Simulation summary

crystal; space group; system; method; computed bandgap [eV]; measured
Hg2Zn4S3Se3; P3m1; -; evGW0@PBEsol; 1.3; -
Sr2Zn2GeSn; P-6m2; -; HISS; 0.0; -
LuH2O2Cl; P2_1/m; -; MGGAC; 5.7; -
SnCaTeO6; P312; -; optPBE-vdW; 2.4; -
rhombohedral barium metatitanate; -; -; DD-r²SCANH; 4.1; BaTiO3 (perovskite, P4mm): band gap = 3.3 eV (approximate)
hcp elemental iron; P6_3/mmc; +0.75% biaxial strain in the (11-20) plane; r²SCAN+rVV10; 0.0; unstrained Fe (phase not stated): band gap = 0 eV (a metal, no gap)
Ga5PAs4; I-4m2; -; MS1; 1.0; Ga5PAs4 (alloy, F-43m): band gap = 1.62 eV (300 K)
TiSc2SrO6; P-3m1; -; DD-r²SCANH; 3.8; -
PtSSe; R-3m; -; MN12-L; 0.5; -
Hf2N2S; P-3m1; at 4 GPa; hybrid DFT (HSE06); 1.8; -
Ir3Mo; Pm-3m; -; PBEsol+DMFT; 0.0; -
CuGePSe; R3m; -; hybrid DFT (HSE06); 0.0; -